Simulation summary

DFT (PBE) run on β-TaNO [P21/c], +1% strain applied along the [100] axis finished: a-axis lattice constant = 5.058 angstrom, lattice constant b = 5.054 angstrom, unit-cell edge length c = 5.219 angstrom, density = 10.67 g cm⁻³, mean NN distance = 2.039 angstrom, smallest first-neighbour distance of oxygen = 2.026 angstrom [measured: TaNO (baddeleyite (monoclinic), P21/c): a = 4.967, b = 5.035, c = 5.183 Å (300 K, powder XRD, on the paper's own axes)]